rock-salt FLi
functional: WC
mean atomic volume: 8.3 Å³ per atom
experiment: volume 8.17 Å³/atom (diffraction)

tetragonal ordered AlP0.5As0.5 (space group P-4m2), +3% biaxial strain in the (001) plane
functional: DFT (LDA)
mean atomic volume: 21.7 Å³ per atom

zinc-blende AlP (space group F-43m)
functional: PET-OMAD-S+D3(BJ) (machine-learned potential)
mean atomic volume: 20.0 Å³ per atom

NiAs-type PtBi (space group P63/mmc)
functional: DFT (PBEsol)
mean atomic volume: 22.6 Å³ per atom
experiment: volume 22.13 Å³/atom (diffraction)

monoclinic B2NP (space group Cm), -0.75% uniaxial strain along [010]
functional: PET-OMat-S+D3(BJ) (machine-learned potential)
mean atomic volume: 9.5 Å³ per atom

zinc-blende GaAs (space group F-43m), -2.4% uniaxial strain along [110]
functional: PET-OMat-S (machine-learned potential)
mean atomic volume: 23.5 Å³ per atom
experiment: unstrained GaAs (F-43m): volume 22.59 Å³/atom (diffraction)

cubic Au2MgSc (space group Fm-3m)
functional: DFT (LDA)
mean atomic volume: 17.4 Å³ per atom

AlCTi2 MAX phase
functional: DFT (PBEsol)
mean atomic volume: 13.6 Å³ per atom

L21 AlNbRu2
functional: DFT (LDA)
mean atomic volume: 14.1 Å³ per atom
experiment: volume 14.43 Å³/atom (diffraction)

niggliite (PtSn), at 6 GPa
functional: PET-OMAD-S (machine-learned potential)
mean atomic volume: 19.2 Å³ per atom
experiment: PtSn (P63/mmc) at ambient pressure: volume 19.78 Å³/atom (diffraction)

akimotoite (MgSiO3) (space group R-3)
functional: DFT (PBE)
mean atomic volume: 9.1 Å³ per atom
experiment: volume 8.75 Å³/atom (diffraction)

LiI (space group P63mc)
functional: DFT (PBEsol)
mean atomic volume: 31.8 Å³ per atom
experiment: LiI (Fm-3m): volume 27.00 Å³/atom (diffraction)

Be4TeS3 (space group P-43m)
functional: PET-OMAD-S (machine-learned potential)
mean atomic volume: 16.0 Å³ per atom

tetragonal Al3P2Sb (space group I-4m2)
functional: DFT (PBEsol)
mean atomic volume: 23.1 Å³ per atom

rock-salt BaO, at 3 GPa
functional: DFT (r2SCAN)
mean atomic volume: 20.5 Å³ per atom

fcc Pt, -1.6% uniaxial strain along [110]
functional: DFT (LDA)
mean atomic volume: 14.7 Å³ per atom
experiment: unstrained Pt (Fm-3m): volume 15.08 Å³/atom (diffraction)